formula  symmetry  case  measured  functional  result
B8 Fe3 Os1  Amm2  -  -  DFT-LDA  density 7.934 g/cc; average distance from each atom to its closest neighbor 1.859 Å; unit-cell parameter a 4.435 Å; lattice parameter b 5.516 Å; lattice constant c 7.600 Å; ⟨d⟩ from the Fe site to its 8 NNs 2.067 Å
C1 N1 Nb1 Si1  R3m  -  -  DFT (PBEsol)  density 6.519 g/cc; average distance from each atom to its closest neighbor 2.041 Å; unit-cell parameter a 2.874 Å; lattice constant c 15.70 Å; ⟨d⟩ from the Si site to its 6 NNs 1.986 Å
Al1 N4 Y3  P3m1  -  -  DFT (PBEsol)  density 4.579 g/cc; average distance from each atom to its closest neighbor 2.115 Å; unit-cell parameter a 3.708 Å; lattice constant c 10.65 Å; ⟨d⟩ from the Y site to its 4 NNs 2.227 Å
Mo2 S5 Se1 W1  P3m1  -  -  PBE+D3(BJ)  density 6.440 g/cc; average distance from each atom to its closest neighbor 2.417 Å; unit-cell parameter a 3.174 Å; lattice constant c 18.18 Å; ⟨d⟩ from the W site to its 6 NNs 2.412 Å
As1 Br1 Hg2  R3m  -  -  PBE+D3(BJ)  density 7.256 g/cc; average distance from each atom to its closest neighbor 2.660 Å; unit-cell parameter a 4.496 Å; lattice constant c 21.81 Å; ⟨d⟩ from the Br site to its 4 NNs 3.011 Å
ordered SnHf$_{0.5}$Zr$_{0.5}$O$_3$  P4/mmm  -  -  DFT (PBE)  density 6.977 g/cc; average distance from each atom to its closest neighbor 2.244 Å; unit-cell parameter a 4.155 Å; lattice constant c 8.314 Å; ⟨d⟩ from the Sn site to its 12 NNs 2.939 Å
Heusler LiPd2Ge  Fm-3m  -  a = 6.008 Å (Heusler L21, 300 K, powder XRD)  DFT (PBE)  density 8.632 g/cc; average distance from each atom to its closest neighbor 2.634 Å; unit-cell parameter a 6.082 Å; ⟨d⟩ from the Pd site to its 8 NNs 2.634 Å
O4 Ta2 Te1  C2/m  at p = 6 GPa  -  DFT (PBEsol)  density 8.089 g/cc; average distance from each atom to its closest neighbor 2.022 Å; ⟨d⟩ from the Te site to its 2 NNs 2.940 Å
ilmenite AgSbO$_3$  R$\bar{3}$  -  a = 5.327 Å (powder, X-ray diffraction)  DFT (PBEsol)  density 6.757 g/cc; average distance from each atom to its closest neighbor 2.076 Å; unit-cell parameter a 5.370 Å; lattice constant c 16.39 Å; ⟨d⟩ from the Ag site to its 6 NNs 2.499 Å
YScFe2O6  P-3m1  -  -  DFT (PBE)  density 4.712 g/cc; average distance from each atom to its closest neighbor 1.991 Å; unit-cell parameter a 3.487 Å; lattice constant c 11.43 Å; ⟨d⟩ from the Fe site to its 5 NNs 1.971 Å
Bi1 Na1 S2  I4$_1$/amd  -  -  r2SCAN meta-GGA  density 5.254 g/cc; average distance from each atom to its closest neighbor 2.818 Å; unit-cell parameter a 5.660 Å; lattice constant c 11.69 Å; shortest interatomic distance involving Bi 2.813 Å
ordered AlTe$_{0.5}$Se$_{0.5}$  R3m  -  -  PBE+D3(BJ)  density 3.941 g/cc; average distance from each atom to its closest neighbor 2.548 Å; unit-cell parameter a 3.903 Å; ⟨d⟩ from the Al site to its 4 NNs 2.564 Å